hexagonal KCaCO3F in P-6m2 | PBE | lattice constant a 5.151 Å | lattice constant c 4.497 Å [lab value: a = 5.101, c = 4.455 Å (295 K, diffraction)]
CdSO4 in Cmcm | LDA | electron band mass 0.42 mₑ
cubic CsKBi2O6 in Fm-3m | PBE+D3(BJ) | volume per atom 16.7 Å³ per atom
trigonal InGaAlAs3(11-20) surface in P3m1, 4.1 Å thick film | r²SCAN+rVV10 | computed VBM–CBM gap 1.94 eV
monoclinic FeNiB2 in P21/m | PBE | average DOS within approximately ±0.2 eV of the Fermi level 0.502 states/eV per atom
HfWN2 in P-6m2 | r²SCAN | volume per atom 11.0 Å³ per atom
orthorhombic Sb2Te3 in Pnma | PBE+D3(BJ) | E_form -0.07 eV/atom [lab value: Sb2Te3 (rhombohedral, R-3m): formation enthalpy -56.5 kJ/mol (298 K)]
monoclinic Ge3Si3P4As2 in Cm | LDA | directionally averaged hole effective mass (harmonic mean) 0.303 mₑ
monoclinic Ta3Si3C5 in Cm | PBEsol | average DOS within approximately ±0.4 eV of the Fermi level 0.186 states/eV per atom
orthorhombic CaCl2(0 1 0) surface in Pnnm, 12.8 Å thick film | r²SCAN | average distance from each atom to its closest neighbor 2.706 Å | vertical distance between the film's topmost and bottommost nuclei 12.23 Å | smallest interatomic separation 2.657 Å
monoclinic Ga2SeS in C2/m, sheet, 2 ML | r²SCAN+D3(BJ) | electron band mass 0.19 mₑ
HfPtGe2 in Pmn21, (100) surface, 7.6 Å film | r²SCAN | E_vac − EF 4.40 eV
rhombohedral Mg2HfZrO6 in R3 | LDA | MgHfO3–MgZrO3 mixing energy (R-3 endmembers as reference) 0.049 meV atom⁻¹
tetragonal InTe(1 0 1) surface in I4/mcm, 5.4 Å thick film | PBEsol | conduction band minimum below the vacuum level 4.13 eV
norsethite BaMgC2O6(11-20) surface in R-3m, 7.6 Å thick film | PBE | conduction band minimum below the vacuum level 2.57 eV
triclinic Al13Os4 in P-1 | PBE | average DOS within approximately ±0.4 eV of the Fermi level 0.255 states/eV per atom
TaSnS4, sheet | WC | average DOS within approximately ±0.4 eV of the Fermi level 0.327 states/eV per atom
tetragonal IrO2(1 0 0) surface in P42/mnm, 4.5 Å thick film | PBE | surface formation energy 1.80 J m⁻²
Bi4S3Te3, As_S defect (3-fold site) in a sheet, 1 out of 6 | r²SCAN | computed maximum gap around the Fermi energy 0.936 eV | computed electronic gap between occupied and empty levels 0.000 eV
In2GaSbAs2 in P3m1, neutral In interstitial, 24-atom cell, from the pure elements | PBEsol+D3(BJ) (remark: doubtful: it includes the strain energy of another functional's geometry) | ΔEf 1.04 eV
tetragonal CeNi2SiGe in I4mm | SevenNet-l3i5 (machine-learned potential) | volume per atom 16.1 Å³ per atom
alpha-MoSi2, H_i^{×} defect, 27-atom supercell | PBEsol | largest atomic shift in the host crystal 0.153 Å
cubic RbMgH3 in Pm-3m, V_H^{×} defect, 40-site supercell, all Δμ = 0 relative to the elemental phases | PET-OMat-S (machine-learned potential) | ΔEf 1.16 eV
cubic BaSnO3 in Pm-3m, Sr_Ba defect, 1 out of 8 | PBE | ΔE_sub 0.06 eV